Simulation summary

Within MACE-MPA-0 (machine-learned potential), VNb5Sn2 (space group P-4m2) is found to have a mean atomic volume of 18.6 Å^3/atom. Within MACE-MPA-0+D3(BJ) (machine-learned potential), Bi4Sb2Se3 (space group P-3m1) is found to have a mean atomic volume of 29.7 Å^3/atom. Within PET-OMat-S (machine-learned potential), Y2HfO5 (space group Cmcm) (+1.2% isotropic strain within the (001) plane) is found to have a mean atomic volume of 15.9 Å^3/atom. Within DFT-PBEsol, Mg3Zn3S2Se4 (space group P3m1) (at 4 GPa) is found to have a mean atomic volume of 21.7 Å^3/atom. Within PET-OMat-S (machine-learned potential), BaCeCo2O6 (space group P4/mmm) is found to have a mean atomic volume of 11.7 Å^3/atom. Within DFT-PBEsol, Mg2Pb2SnSe5 (space group I4/mmm) (at 2 GPa) is found to have a mean atomic volume of 24.3 Å^3/atom. Sn2Hg3Se2Te3 (space group Imm2) was studied in DFT-r2SCAN, where its mean atomic volume equals 27.8 Å^3/atom. HRhS2 (space group Pmn2_1) (-0.8% isotropic strain within the (010) plane) was studied in rev-vdW-DF2, where its mean atomic volume equals 15.8 Å^3/atom. Within DFT-PBEsol, MnZnS2 (space group P3m1) (AFM, alternating (10-10) planes) is found to have a mean atomic volume of 19.5 Å^3/atom. Ti6IrBi (space group Pm-3) (at 3 GPa) was studied in r²SCAN+SOC, where its mean atomic volume equals 16.6 Å^3/atom. Within MACE-MPA-0 (machine-learned potential), PuGe3 (space group P4/mmm) is found to have a mean atomic volume of 19.5 Å^3/atom. Ti2SiCrC4 (space group P3m1) was studied in DFT-PBEsol, where its mean atomic volume equals 11.6 Å^3/atom. Zr6AgAu (space group Pm-3) was studied in DFT-PBEsol, where its mean atomic volume equals 20.4 Å^3/atom. Within DFT-r2SCAN, Pd2Si (space group P-62m) (+1% isotropic strain within the (10-10) plane) is found to have a mean atomic volume of 14.2 Å^3/atom. When unstrained Pd2Si (P-62m) is measured, the volume is 13.94 Å³/atom (diffraction). Within DFT-PBEsol, FrCrF6 (space group R-3m) (AFM, alternating (0001) planes) is found to have a mean atomic volume of 18.0 Å^3/atom. Within DFT-r2SCAN, Rb3PoF (space group Pm-3m) is found to have a mean atomic volume of 34.9 Å^3/atom. Within PET-OMat-S (machine-learned potential), CuZrP2 (space group P4/nmm) (at 6 GPa) is found to have a mean atomic volume of 14.4 Å^3/atom. Within DFT-r2SCAN, Fe3PtPdNi7 (space group Fmmm) is found to have a mean atomic volume of 11.7 Å^3/atom. VWSi2C4 (space group P3m1) was studied in DFT-r2SCAN, where its mean atomic volume equals 11.2 Å^3/atom. Within PET-MAD-S 1.6+D3(BJ) (machine-learned potential), BaSbTe2F (space group C2/m) is found to have a mean atomic volume of 30.7 Å^3/atom. Ti4CdSiC2 (space group P-6m2) was studied in PET-OMat-S (machine-learned potential), where its mean atomic volume equals 14.1 Å^3/atom. Within PET-OMat-S (machine-learned potential), AgCu4AuSn2 (space group Pmm2) is found to have a mean atomic volume of 16.2 Å^3/atom. Within DFT-r2SCAN, Sr2Si3 (space group Cmcm) is found to have a mean atomic volume of 24.6 Å^3/atom. Rh3Tl4 (space group R-3m) was studied in DFT-r2SCAN, where its mean atomic volume equals 19.9 Å^3/atom.